barium nickel tin germanide BaNiSnGe₂ in I4mm
functional: AM05
volume: 21.5 Å³ per atom

FeZn intermetallic in Pm3̄m
functional: PBEsol
volume: 12.0 Å³ per atom

KLaTi2O6 in P4/mmm
functional: SevenNet-0 (machine-learned potential)
volume: 12.2 Å³ per atom

Ta₅Zr intermetallic in Cmmm
functional: HSE12s
volume: 18.9 Å³ per atom

ordered ZnSe₀.₂₅S₀.₅Te₀.₂₅ in I4̄
functional: Stillinger-Weber (force field)
volume: 22.8 Å³ per atom

barium phosphide BaP₂ in I4₁/amd
functional: r2SCAN
volume: 25.1 Å³ per atom

Mo2W2Se3S5 in Cm
functional: r2SCAN+rVV10+SOC
volume: 19.1 Å³ per atom

rock-salt SrO
functional: MACE-MPA-0 (machine-learned potential)
volume: 17.6 Å³ per atom
observed: volume = 17.19 Å³/atom (298 K, diffraction)

rubidium gold iodide Rb₄AuI₃ in Cmmm
functional: r2SCAN+D4
volume: 47.9 Å³ per atom

lithium sulfide LiS₂ in P2₁/c
functional: HSE06
volume: 20.4 Å³ per atom

tantalum tungsten nitride TaW₂N₃ in P6₃mc
functional: MACE-MPA-0 (machine-learned potential)
volume: 12.0 Å³ per atom

rubidium palladium oxide Rb₂PdO₂ in Immm
functional: PBEsol
volume: 17.5 Å³ per atom

Pd₂Cd₃ intermetallic in P3̄m1
functional: MACE-MPA-0 (machine-learned potential)
volume: 20.6 Å³ per atom

K₂CaIBr₃ in Cm, under uniaxial strain of +3% in the [010] direction
functional: MACE-MPA-0 (machine-learned potential)
volume: 37.1 Å³ per atom

Y₂CSe in P6₃/mmc
functional: HSE12s
volume: 20.2 Å³ per atom

BiSCl in P3m1
functional: HSE06+D3(BJ)
volume: 26.8 Å³ per atom
observed: BiSCl (Pnma): volume = 25.79 Å³/atom (diffraction)

ordered Mg₀.₂₅Cd₀.₇₅S₀.₅Se₀.₅ in R3m
functional: r2SCAN+rVV10
volume: 26.1 Å³ per atom

rock-salt GaTe in Fm3̄m, under uniaxial strain of -1% in the [111] direction
functional: revTPSS
volume: 24.5 Å³ per atom
observed: unstrained GaTe (C2/m): volume = 29.94 Å³/atom (diffraction)

cobalt boride CoB in Pnma, ε_biax = +1.5% in the (010) plane
functional: PBEsol
volume: 7.6 Å³ per atom
observed: unstrained CoB (Pnma): volume = 7.86 Å³/atom (diffraction)

Fe₇Al₂ intermetallic in P3̄m1, ε_biax = +1.2% in the (0001) plane
functional: EAM (force field)
volume: 12.6 Å³ per atom

Bi₃Sb₂Te in P3̄m1
functional: TM
volume: 31.4 Å³ per atom

Ga₂BP₃ in Cmc2₁, under uniaxial strain of +0.75% in the [010] direction
functional: PBEsol
volume: 16.8 Å³ per atom

BaCu₃ intermetallic in R3̄m
functional: r2SCAN+SOC
volume: 21.3 Å³ per atom

zinc molybdenum nitride ZnMoN₂ in P6₃/mmc, ε_biax = -0.5% in the (0001) plane
functional: r2SCAN
volume: 9.7 Å³ per atom

Al₄GaN₃O₃ in Pmm2
functional: r2SCAN50
volume: 11.2 Å³ per atom

Ca₂CdCuGa₆ intermetallic in C222
functional: r2SCAN
volume: 19.5 Å³ per atom

actinium lutetium sulfide AcLuS₃ in Cmcm
functional: r2SCAN
volume: 24.8 Å³ per atom

indium selenide InSe in C2/m
functional: PET-OMat-S+D3(BJ) (machine-learned potential)
volume: 29.0 Å³ per atom

TaNb3CN3 in P4mm
functional: vdW-DF3-opt2
volume: 10.8 Å³ per atom

Ti₂IrAl₃ intermetallic in R3̄m
functional: PBEsol
volume: 15.2 Å³ per atom

ordered GeS₀.₂Se₀.₆Te₀.₂ in R3m, ε_biax = +1% in the (0001) plane
functional: LDA
volume: 22.4 Å³ per atom

ScHfSnN in P-6m2
functional: BEEF-vdW
volume: 17.0 Å³ per atom